Computed values

Sn3Ge6Si (R3m, No. 160), -1% biaxial strain in the (0001) plane; DFT (PBEsol); theoretical band gap: 0.00 eV
PtSnHf2S8 (P2/m, No. 10), -2.4% uniaxial strain along [100]; PBE+D3(BJ); volume: 20.7 Å³ per atom
Ag2Cu2Cl3Br (Pmm2); PBE+D3 (remark: doubtful); density of states within about 0.2 eV of the Fermi level: 0.066 states/eV per atom
MoWO4 (Cmmm, No. 65); DFT (PBE); theoretical band gap: 0.00 eV
TiCo6Ge3Si3 (P-6m2), at 6 GPa; r2SCAN meta-GGA; lattice constant a: 4.839 Å; lattice constant c: 7.513 Å; density: 7.669 g/cm³; mean distance to the nearest neighbour: 2.357 Å; mean distance from the Ti site to its 20 nearest neighbours: 2.940 Å
Al2W3Zr3C4 (P3m1, No. 156); SCAN; density of states within about 0.4 eV of the Fermi level: 0.402 states/eV per atom
lithium iodide (P63mc, No. 186); optB88-vdW; volume: 32.5 Å³ per atom [expt.: LiI (Fm-3m): volume = 27.00 Å³/atom (diffraction)]
GaAlO3 (I4/mcm); DFT (PBEsol); volume: 9.4 Å³ per atom
GaMnSe2I (P2/m, No. 10), on the lattice of MnGaSe2Br; DFT (PBE); net magnetic moment: 0.87 μB per atom
Al4ZnMgO8 (F-43m, No. 216), +2.25% biaxial strain in the (001) plane, other dimensions held; DFT (PBE) (remark: doubtful); hole mass (harmonic mean over directions): 1.034 m_e
sodium hexafluoroscandate (Fm-3m, No. 225); WC (remark: doubtful); hole mass (harmonic mean over directions): 3.617 m_e
MoTiCN (P3m1, No. 156); rev-vdW-DF2; density of states within about 0.2 eV of the Fermi level: 0.905 states/eV per atom; mean Fermi velocity: 2.527 10⁵ m/s
GaMn6O8 (R-3m, No. 166); PBE+U; lattice constant a: 6.563 Å; lattice constant c: 17.67 Å
Cd4PtAuLi2 (R3m, No. 160); DFT (PBE); volume: 18.2 Å³ per atom
Nb2MoReS8 (Pmm2), -1.6% uniaxial strain along [100]; TPSS; density of states within about 0.4 eV of the Fermi level: 0.245 states/eV per atom
WSiC2 (P3m1, No. 156), P3m1 order with 38% unlike pairs; DFT (PBEsol); density: 8.501 g/cm³; mean distance to the nearest neighbour: 1.932 Å; lattice constant a: 3.091 Å; lattice constant c: 22.28 Å